Computed values

1. HfSe2Te2Ti [P3m1], Sb incorporated on the Te sublattice (Sb_Te) (site 1 of 4), 1 of 12 replaced: HSE06+D3(BJ) substitution energy 1.39 eV
2. O8P2ScV [C2/m], neutral native vanadium interstitial, 36-atom cell, chemical potentials of the pure elements: BLYP (remark: doubtful: it includes the strain energy of another functional's geometry) formation energy 1.33 eV
3. Cl3CsGa [P-1], (010)-oriented surface, 19.9 Å thick layer: r2SCAN-L (remark: doubtful: it includes the strain energy of another functional's geometry) surface energy 0.13 J/m2
4. AsRuSe [P21/c], (110)-oriented surface, 8.2 Å thick layer: hybrid DFT (HSE06) ionization energy 5.34 eV
5. CrCu2Na2Te4 [C2/m], (010)-oriented surface, 5.9 Å thick layer: DFT (r2SCAN) work function 4.33 eV
6. CrPS3Te, Co incorporated on the Cr sublattice (Co_Cr) in a sheet, 1 of 6 replaced: DFT (r2SCAN) electron affinity 5.11 eV
7. MnSbTi [Pnma]: DFT (PBEsol) volume 16.6 Å³/atom
8. Cs2F6Pt [P-3m1], (11-20)-oriented surface, 9.3 Å thick layer: DFT (r2SCAN) electron affinity 4.07 eV
9. CoRhRu [P3m1], Zn incorporated on the Rh sublattice (Zn_Rh), 1 of 9 replaced: PBEsol+DMFT largest lasting moment of a d shell in the paramagnet 0.637 μB, largest instantaneous moment of a d shell 1.622 μB
10. Ag2GeS2Te [Imm2]: DFT (r2SCAN) volume 25.3 Å³/atom
11. V8Zn [I4/mmm]: DFT (r2SCAN) lattice constant a 8.825 Å, lattice constant c 3.082 Å
12. Au4Cu [I4/m], (100)-oriented surface, 12.8 Å thick layer: hybrid DFT (HSE06) calculated band gap 0.00 eV
13. cubic spinel Cr2CuO4: DFT (PBEsol) density of states within about 0.4 eV of the Fermi level 0.555 states/eV per atom, spin polarisation near the Fermi level 98.22 %, largest spin moment on one atom 2.307 μB; vs measured: Cr2CuO4 (Fddd): ordered moment 2.61 μB (for Cr, 2 K, neutron powder diffraction)
14. Ba3Bi2SSr [Immm]: DFT (LDA) formation energy -1.29 eV/atom
15. CoScSn4 [Fmmm], neutral Sc on the Sn site (Sc_Sn) (site 2 of 2), 24-atom cell, chemical potentials of the pure elements: hybrid DFT (HSE06) (remark: doubtful: it includes the strain energy of another functional's geometry) formation energy -0.97 eV
16. Ba3NiO4 [R-3c], B incorporated on the Ni sublattice (B_Ni), 1 of 4 replaced: DFT (PBEsol) net spin moment of the cell 5 μB, largest spin moment on one atom 1.118 μB